Simulation summary

Ti2HfCN2 (P-3m1), (10-10) surface, 10.6 Å film by DFT-LDA -> specific surface energy 3.49 J/m2
orthorhombic Hf4TlSn2 (Cmmm, #65) by SCAN -> calculated energy gap 0.00 eV
Pb2SnSe3 (Immm), (100) surface, 4.3 Å film by r2SCAN+rVV10 -> electron affinity χ 3.30 eV
orthorhombic PtPd3Ni2Si3 (Amm2, #38) by r2SCAN meta-GGA (remark: doubtful: it includes the strain energy of another functional's geometry) -> ΔEf -0.65 eV atom⁻¹
B1 PbS by PET-OMat-S (machine-learned potential) -> volume 27.0 Å^3/atom; vs expt.: volume = 25.86 Å³/atom (120 K, diffraction)
rhombohedral CdInAlO4(11-20) surface (R3m, #160), 6.6 Å thick by GGA-PBEsol -> mean NN distance 1.960 Å, film thickness measured between the outermost atomic centers 5.681 Å, minimum nearest-neighbour distance 1.781 Å
Ir(110) surface, 12.2 Å thick by GGA-PBEsol -> calculated energy gap 0.00 eV; vs expt.: bulk Ir (Fm-3m): band gap = 0 eV (a metal, no gap)
MnP-type NiGe(010) surface, 6.8 Å thick by PET-OMat-S (machine-learned potential) -> specific surface energy 1.36 J/m2
trigonal Si2CGe (P3m1, #156) by GGA-PBE -> ΔEf 0.39 eV atom⁻¹
triclinic KLi4NbO5 (P-1, #2), v_O (q = 0) (site 3 of 5), supercell of 44 atoms by HSE06 hybrid DFT -> calculated largest eigenvalue gap in the neighborhood of the Fermi level 3.407 eV, calculated occupied-unoccupied gap 2.060 eV
HfTiTe3Se, freestanding sheet by AM05 -> calculated energy gap 0.00 eV
monoclinic ordered Ge0.5Si0.5O2(001) surface (P21, #4), 7.0 Å thick by HSE06@PBE -> electron affinity χ 4.62 eV
MgSiO3, (100) film, about 10 Å thick (on the ordered crystal's own axes) by vdW-DF2 -> electron affinity χ 3.60 eV
orthorhombic NbMoTaVS8 (Pmmm, #47) by SevenNet-l3i5 (machine-learned potential) -> volume 19.4 Å^3/atom
orthorhombic ordered Mg0.25Zn0.75S (Pmm2, #25), P_S (next to 2 Mg and 2 Zn), 25% P doping, +3% biaxial strain in the (001) plane by PBEsol+U (remark: doubtful) -> net spin magnetization integrated over the cell 0.218 Bohr magnetons, largest atomic spin magnetic moment 0.077 Bohr magnetons
trigonal Al3PAs2(11-20) surface (P3m1, #156), 7.9 Å thick by HSE03 -> E_vac − E_VBM 5.85 eV
rhombohedral ordered Na0.5Li0.5Cl(11-20) surface (R-3m, #166), 7.5 Å thick by r2SCAN meta-GGA -> electron affinity χ 1.29 eV
baddeleyite-type TiO2 (P21/c), (100) surface, 4.7 Å film by GGA-PBEsol -> calculated min. direct gap 2.585 eV; vs expt.: bulk TiO2 (anatase, I41/amd): smallest direct gap = 3.5 eV
ZrAl3-type Pd3Tl (I4/mmm, #139), H_i (q = 0), supercell of 32 atoms by GGA-PBE -> D(E) averaged from about 0.4 eV below to about 0.4 eV above EF 0.397 states/eV per atom
Cr (Im-3m), (111) surface, 7.3 Å film by AM05 -> work function 3.85 eV; vs expt.: Cr (α, bcc, Im-3m): work function = 4.5 eV
tetragonal ordered Cd0.5Zn0.5Te(110) surface (I-42d, #122), 8.9 Å thick by HSE06@PBE -> E_vac − E_VBM 5.68 eV
monoclinic LiAsSe2 (Cc, #9) by PET-OMAD-S (machine-learned potential) -> ΔEf -0.56 eV atom⁻¹
NbSiC2 (P3m1), N substituting for C (site 1 of 6), 16.7% N by r2SCAN meta-GGA -> lattice parameter a 3.188 Å, unit cell dimension c 16.47 Å, average nearest-neighbor distance at the 4-coordinate dopant site 2.034 Å, ΔV_atom/V_atom -1.064 %
cubic MgTe(001) surface (Fm-3m, #225), 9.0 Å thick by r2SCAN meta-GGA -> mean NN distance 2.902 Å, film thickness measured between the outermost atomic centers 6.120 Å, minimum nearest-neighbour distance 2.822 Å